First-principles data

| Compound | Symmetry | Case | Theory | Remark | Result | measured |
|---|---|---|---|---|---|---|
| CoPt | - | (110)-oriented film, ~11 Å thick, outermost Pt replaced by Si | GGA-PBEsol | - | calculated energy gap 0.00 eV | - |
| D1a MoNi4 (110) surface | - | d_slab = 8.1 Å | WC | - | calculated energy gap 0.00 eV | bulk MoNi4 (I4/m): band gap = 0 eV (metallic, no gap) |
| PtSi4 | P4/nbm | - | GGA-PBEsol | - | calculated energy gap 0.00 eV | - |
| Ta2NbCN2 | P1 | - | GGA-PBEsol | - | electronic density of states near the Fermi level (within about 0.4 eV) 0.229 states/eV per atom | - |
| ordered CdS0.75Se0.25 | P-43m | neutral antisite sulfur on the selenium sublattice, 32-atom cell, μi = μi(pure element) | GGA-PBE | - | E_form -0.09 eV | - |
| ZrAlN2 | P-3m1 | (10-10) surface, 10.4 Å film | BLYP | doubtful | electronic density of states near the Fermi level (within about 0.2 eV) 0.165 states/eV per atom | - |
| ordered Na0.5Li0.5Ta0.5Nb0.5S3 | R3 | - | GGA-PBE | doubtful: the cell and its end members may not have kept one structure | alloy formation enthalpy from the R3 parent compounds Li2TaNbS6 and Na2TaNbS6 10.29 meV per atom | - |
| BaB6 | Pm-3m | Cs substituting for Ba, 1 in 4 | PBE+D3(BJ) | doubtful: it includes the strain energy of another functional's geometry | energy of substitution 3.98 eV | - |
| BiSbSeTe2 | R3m | two-dimensional structure, 1-layer-thick film | optB86b-vdW | - | calculated minimum direct band gap 1.073 eV | - |
| SnSi2Ge3 | Imm2 | (010) surface, 18.2 Å film, hydrogen-capped | GGA-PBE | - | E_vac − E_VBM 4.15 eV | - |
| Hf3P2Se2S | Amm2 | - | GGA-PBE | doubtful: the cell and its end members may not have kept one structure | alloy formation enthalpy from the P-62m parent compounds Hf3P2S3 and Hf3P2Se3 -0.050 meV per atom | - |
| AlNbTe4 | P2/m | - | PBE+D3(BJ) | - | average interlayer spacing 6.292 angstrom | - |
| CuPt-ordered GaP0.5As0.5 | - | neutral antisite gallium on the arsenic sublattice, 28-atom cell, μi = μi(pure element) | AM05 | doubtful: it includes the strain energy of another functional's geometry | E_form 2.26 eV | - |
| Al3Zn | Pm-3m | - | GGA-PBE | - | cell length a 4.021 angstrom; density ρ 3.738 g/cc; mean nearest-neighbor separation 2.843 angstrom; shortest nearest-neighbor distance 2.843 angstrom | - |
| LaRhGe3 | I4mm | (100) surface, 8.9 Å film | GGA-PBE | - | mean nearest-neighbor separation 2.598 angstrom; distance between the top and bottom atomic planes of the slab 6.936 angstrom; shortest nearest-neighbor distance 2.383 angstrom | - |
| AgAl3 | Cmmm | - | optB88-vdW | - | electronic density of states near the Fermi level (within about 0.4 eV) 0.352 states/eV per atom | - |